1. F6GaMn [R-3]: r²SCAN density 4.092 g/cm³, mean distance to the nearest neighbour 1.894 Å, lattice constant a 5.033 Å, lattice constant c 13.24 Å, mean distance from the Mn site to its 6 nearest neighbours 1.925 Å
2. L21 GaHfNi2: r²SCAN density 11.11 g/cm³, mean distance to the nearest neighbour 2.608 Å, lattice constant a 6.024 Å, mean distance from the Hf site to its 8 nearest neighbours 2.608 Å [experimental value: a = 6.045 Å (diffraction)]
3. Pt6AlGe [I-42m]: PBEsol density 17.82 g/cm³, mean distance to the nearest neighbour 2.567 Å, lattice constant a 5.476 Å, lattice constant c 7.894 Å, mean distance from the Al site to its 12 nearest neighbours 2.765 Å
4. Li3MgLa2Pd4 [C222]: r²SCAN density 6.191 g/cm³, mean distance to the nearest neighbour 2.773 Å, lattice constant a 5.610 Å, lattice constant b 12.76 Å, lattice constant c 5.610 Å, mean distance from Mg to its 8 nearest neighbours 2.747 Å
5. GeSi7TaW3 [P4mm]: PBEsol density 10.06 g/cm³, mean distance to the nearest neighbour 2.611 Å, lattice constant a 3.223 Å, lattice constant c 15.91 Å, mean distance from the Ta site to its 10 nearest neighbours 2.686 Å
6. B2FeRe [Amm2]: r²SCAN density 12.02 g/cm³, mean distance to the nearest neighbour 2.023 Å, lattice constant a 3.026 Å, lattice constant b 3.010 Å, lattice constant c 8.001 Å, mean distance from the Re site to its 7 nearest neighbours 2.263 Å
7. SrCaMgTe3 [C2/c]: HSE06 density 4.620 g/cm³, mean distance to the nearest neighbour 3.077 Å, lattice constant a 7.817 Å, lattice constant b 13.44 Å, lattice constant c 7.811 Å, β of the conventional cell 110.4 °
8. LiZn2GaO4 [I-42m]: r²SCAN density 4.971 g/cm³, mean distance to the nearest neighbour 1.904 Å, lattice constant a 4.515 Å, lattice constant c 8.895 Å, mean distance from the Ga site to its 4 nearest neighbours 1.861 Å